First-principles data

With SevenNet-l3i5 (machine-learned potential), we obtain for orthorhombic CrMo2Pt6Zn3 (space group Cmmm) (remark: not the ground state) a bulk modulus of 162 GPa.

With vdW-DF2, we obtain for YRuSi (space group P-6m2) an electronic density of states near the Fermi level (within about 0.2 eV) of 0.844 states/eV per atom and an avg. Fermi velocity v_F of 3.344 10⁵ m/s.

With HSE06, we obtain for tetragonal TaW4 (space group I4/m) an electronic density of states near the Fermi level (within about 0.2 eV) of 0.295 states/eV per atom.

Calculations on tetragonal BaMg4Pb2Si (space group P4/mmm) with PET-MAD-S 1.6 (machine-learned potential) yield a bulk modulus of 40 GPa.

Calculations on Ga6PAs3Sb2 (space group P-4m2) with PBEsol (remark: doubtful: the gap is so narrow that the bands may be crossed or inverted) yield a calculated lowest direct bandgap of 0.084 eV.

Calculations on ScIn2AlN4 (space group Amm2) (at 12 GPa) with PET-MAD-S 1.6 (machine-learned potential) yield an average lattice thermal conductivity at room temperature of 59.55 W/(m·K) and an average κ_L at room temperature (isotopically pure) of 59.96 W/(m·K).

With r2SCAN, we obtain for trigonal Cd2Hg2STe3 (space group P3m1) a formation energy from the elements of -0.4 eV per atom.

Calculations on monoclinic BiIS (space group C2/m) with r2SCAN+D4 (remark: doubtful: it includes the strain energy of another functional's geometry) yield a formation energy from the elements of -0.6 eV per atom. In experiments on BiIS (Pnma), the formation enthalpy is -121.2 kJ/mol, or -0.4187 eV/atom (powder, 298 K, EMF with an ionic-liquid electrolyte).

With SOGGA, we obtain for triclinic AlGaMgS2SeTe (space group P1) ((001)-plane biaxial strain: +0.8%) an ε_∞ (isotropic average) of 6.056 and a n_avg (long-wavelength limit, mean over directions) of 2.461.

With PBEsol, we obtain for orthorhombic ordered W0.75Mo0.25C (space group Pmm2) a lowest q = 0 optical phonon frequency ν_opt (minus sign if imaginary) of 170.5 cm^-1, an electron-phonon interaction constant lambda of 0.158 and an electronic mean free path at room temperature of 23.94 nm.

Calculations on orthorhombic ordered MoGe0.25Si1.75 (space group Pmm2) with HISS yield an electronic density of states near the Fermi level (within about 0.4 eV) of 0.052 states/eV per atom.

With HSE06, we obtain for tetragonal Cu2O4Zn (space group I41/amd) a calculated lowest direct bandgap of 2.393 eV.